SnGeO4 [Pnc2, orthorhombic] was studied in SevenNet-0 (machine-learned potential), where its volume equals 11.0 Å^3/atom. Within DFT (PBE), a (110)-oriented film of Ni2ZnGa (thickness ≈ 8 Å, Si substituted for the outermost Ga) is found to have a vacuum work function of 4.77 eV. A (110)-oriented surface of FeB [I41/amd, tetragonal] (t_film = 6.2 Å) was studied in r2SCAN meta-GGA, where its total magnetic moment per atom equals 0.93 μB/atom. A (100)-oriented surface of D0a TaNi3 (t_film = 6.4 Å) was studied in PET-OMat-S (machine-learned potential), where its γ_surf equals 2.33 J m⁻². Neutral antisite P on the Ga sublattice (P(Ga)) in chalcopyrite GaAlP2 (32-atom supercell, referenced to the pure elements) was studied in PBE+D3(BJ) (remark: doubtful: it includes the strain energy of another functional's geometry), where its E_f equals 2.52 eV. AlNbN2 [R-3m, rhombohedral] was studied in PW91, where its mean density of states in a window of roughly ±0.4 eV centred on E_F equals 0.230 states/eV per atom. Within DFT (PBEsol), rock salt HfN [Fm-3m, cubic] is found to have a mean density of states in a window of roughly ±0.2 eV centred on E_F of 0.302 states/eV per atom and a mean Fermi speed of 10.91 10⁵ m/s. A neutral Ge vacancy in Si4Ge3C [P-43m] (32-atom cell) was studied in DFT (PBE), where its mean density of states in a window of roughly ±0.4 eV centred on E_F equals 0.245 states/eV per atom. The (110) surface of rock-salt NaBr [Fm-3m] (4.3 Å film) was studied in DFT (PBE), where its electron affinity χ equals 2.33 eV. Measurements on NaBr (Fm-3m) find an electron affinity of 0.4 eV (experimental parameter quoted from the review by Poole et al.). Zn2TeSe [P-4m2, tetragonal] was studied in Stillinger-Weber (force field), where its highest Gamma-point phonon wavenumber of the calculated cell equals 313.5 cm-1 and its enthalpy of mixing ΔH_mix from the F-43m end members ZnTe and ZnSe equals 16.90 meV per atom. NaLiAl2O4 [C2221, orthorhombic] was studied in SevenNet-0 (machine-learned potential), where its volume equals 11.9 Å^3/atom. A (001)-oriented surface of β-BiAsO4 (t_film = 5.9 Å) was studied in DFT (PBE), where its average nearest-neighbour interatomic distance equals 1.847 Å, its distance between the top and bottom atomic planes of the slab equals 4.731 Å and its shortest interatomic distance d_min equals 1.707 Å.